First-principles data

At the HSE06 level, orthorhombic Ba2MgCdTe4 [Pmc21, no. 26] shows a computed bandgap energy of 2.03 eV.

According to HSE06+D3, tetragonal BaAg2O2 [I41/amd, no. 141] has a computed bandgap energy of 3.12 eV.

At the r2SCAN+rVV10 level, tetragonal Cd2SnSiP4 [I-4, no. 82] shows a computed bandgap energy of 1.62 eV.

According to HSE06, monoclinic LiY3SiSe6S [P21, no. 4] has a computed bandgap energy of 2.85 eV.

At the r2SCAN level, Na2Sn2O3 [I213] shows a computed bandgap energy of 0.45 eV.

According to r2SCAN+rVV10, monoclinic Li3NbO4 [C2/m, no. 12] has a computed bandgap energy of 4.65 eV.

At the r2SCAN level, trigonal Na3Ge3AsP2 [P3m1, no. 156] shows a computed bandgap energy of 0.64 eV.

At the r2SCAN+rVV10 level, monoclinic SrLaSn2As [P21/m, no. 11] shows a computed bandgap energy of 0.00 eV.

At the HSE06 level, hexagonal CuGeI3 [P6322, no. 182] shows a computed bandgap energy of 1.92 eV.

According to HSE06, triclinic Li3BiBrCl5 [P1, no. 1] has a computed bandgap energy of 4.74 eV.

At the DD-r2SCANH with spin-orbit coupling level, cubic SrGeO3 shows a computed bandgap energy of 3.06 eV. In experiments on it, the band gap is 2.7 eV (cubic perovskite).

According to r2SCAN+rVV10, hexagonal CsScI3 [P63/mmc, no. 194] has a computed bandgap energy of 0.00 eV.

At the r2SCAN level, hexagonal PrAgSn [P63mc, no. 186] (remark: 4f levels left out) shows a computed bandgap energy of 0.00 eV.

According to HSE06, orthorhombic PbGe2S3 [Cmc21, no. 36] has a computed bandgap energy of 1.46 eV.

At the HSE06 level, Ba15SrTi16O48 [Imm2] shows a computed bandgap energy of 3.63 eV.

According to r2SCAN+rVV10, orthorhombic Cs2HgTe2 [Ibam, no. 72] has a computed bandgap energy of 1.78 eV.

At the r2SCAN level, T2-MgAl2C2 [P-3m1, no. 164] shows a computed bandgap energy of 2.12 eV.

According to HSE06, monoclinic Na3BP2 [P21/c, no. 14] has a computed bandgap energy of 2.67 eV.

According to HSE06, orthorhombic Sr2FeO3 [Immm, no. 71] has a computed bandgap energy of 2.36 eV.

According to GW (G0W0@r2SCAN), rhombohedral KNbMoO6 [R3m, no. 160] (start: r²SCAN) has a computed bandgap energy of 3.52 eV.

According to HSE06, rhombohedral Sc2O3 [R-3c, no. 167] has a computed bandgap energy of 6.03 eV. Experiment gives Sc2O3 (Ia-3) a band gap of 5.9 eV (single crystal).

At the PBE level, delafossite CuTaN2 shows a computed bandgap energy of 0.50 eV. Experiment gives it an optical gap of 1.5 eV (powder, diffuse reflectance).

According to PBEsol, hexagonal LaCuSi [P-6m2, no. 187] has a computed bandgap energy of 0.00 eV.

According to r2SCAN, tetragonal Li2CaHfF8 [I-4, no. 82] has a computed bandgap energy of 7.81 eV.